Simulation summary

With r2SCAN meta-GGA, we obtain for Sc2Mo3O12 in Pbcn a frequency of the highest optical mode at q = 0 neglecting LO–TO splitting of 1007 cm⁻¹, an intensity of the strongest IR band in the 770–1250 cm⁻¹ region relative to the total IR intensity at all frequencies of 16 %, an integrated intensity of the strongest infrared band in the 770–1250 cm⁻¹ region of 3159 km/mol per formula unit, a summed intensity of all IR-active modes within 770–1250 cm⁻¹ per unit volume of 46.03 km/mol per Å³ and a position of the strongest infrared absorption line in the range 770 to 1250 cm⁻¹ of 825 cm⁻¹.
Experiment gives Cu2ZnGeTe4 (I-4) a thermal conductivity of 3.8 W/(m K) (295 K, less the electrons' part, lattice part). With r2SCAN+rVV10, we obtain for Cu2ZnGeTe4 in Pc, #7 (temperature: 300) a lattice contribution to the c-axis thermal conductivity at 300 K from Boltzmann transport theory at the r2SCAN level of 8.23 W m-1 K-1.
Calculations on the (10-1) surface of dolerophanite (Cu2O(SO4)) with r2SCAN meta-GGA yield an IP of 7.02 eV.
Calculations on Na2InAlTe4 in Pc, #7 with r2SCAN+rVV10 yield a total magnetic moment per atom of 0.00 μB per atom.
With Boltzmann equation in r2SCAN+D4, we obtain for AlSiS in R-3m, #166 (temperature: 300) an isotropic average of the lattice thermal conductivity tensor at 300 K (Boltzmann transport, r2SCAN meta-GGA) of 29.28 W m-1 K-1, a smallest principal value of the lattice thermal conductivity tensor at 300 K from r²SCAN with van der Waals interactions of 3.42 W m-1 K-1, a max/min LTC anisotropy at 300 K (DFT-r2SCAN + BTE) of 12.35, a mean relative phonon linewidth at 300 K (dispersion-corrected r2SCAN) of 0.5 % and an off-diagonal share of the lattice thermal conductivity at 300 K from r2SCAN Boltzmann transport of 0.24 %.
With r2SCAN meta-GGA, we obtain for Ba2MoO5 in P212121, #19 a total magnetic moment per atom of 0.00 μB per atom.
Calculations on NaBC in P63/mmc, #194 with r2SCAN+rVV10 yield an α_V/3 at 300 K (r2SCAN, full QHA) of 8.6 10⁻⁶/K, an absolute ratio of negative- to positive-Grüneisen mode contributions to thermal expansion at 300 K, calculated with r²SCAN of 0.00 % and a Young's modulus × (r2SCAN+vdW average linear CTE at 300 K)² of 19.6 J/(m³ K²).
With r2SCAN meta-GGA, we obtain for Pb4Sn2TaSbO13 in P21, #4 (temperature: 300) a lattice contribution to the c-axis thermal conductivity at 300 K from Boltzmann transport theory at the r2SCAN level of 1.02 W m-1 K-1.
With DFT (PBEsol), we obtain for HfPN in P4/nmm, #129 a shear modulus of 113 GPa and an elastic modulus of 282 GPa.
Calculations on the (210) surface of Ta3Sb in Pm-3n with DFT (PBEsol) yield a surface energy of 2.39 J/m^2.
Calculations on La2BiTh2O3NTe in Pmm2, #25 (temperature: 300) with Boltzmann equation in PET-MAD, on a structure that the potential relaxed and DFT didn't yield a ratio of coherences' conductivity κ_C to total lattice thermal conductivity at 300 K (Boltzmann equation, machine-learned force field) of 2.00 %, a fraction of the scattering of heat-carrying phonons arising from four-phonon (4ph) processes at 300 K in a Boltzmann transport calculation with a machine learning interatomic potential (MLIP) of 11.0 %, a thermal-conductivity-weighted median phonon mean free path at 300 K from the BTE with a machine-learning interatomic potential of 26.8 nm, an a-axis lattice thermal conductivity at 300 K (BTE, machine-learned potential) of 9.93 W m-1 K-1, a phononic thermal conductivity κ_ph parallel to the crystallographic b axis at 300 K from the BTE with a machine learning potential (MLP) of 9.93 W m-1 K-1 and a phonon thermal conductivity along the c axis at 300 K from the BTE with an ML potential of 1.59 W m-1 K-1.
Calculations on Re3CoOs in P21/m with r2SCAN meta-GGA (remark: the magnetic order is undecided) yield a maximum atomic magnetic moment μ_max of 0.94 Bohr magnetons, a volume magnetization μ_0M of 0.13 T, an unsigned degree of spin polarisation at E_F of 7 % and a lowest energy among non-FM spin configurations, referenced to FM of 2 meV per magnetic atom.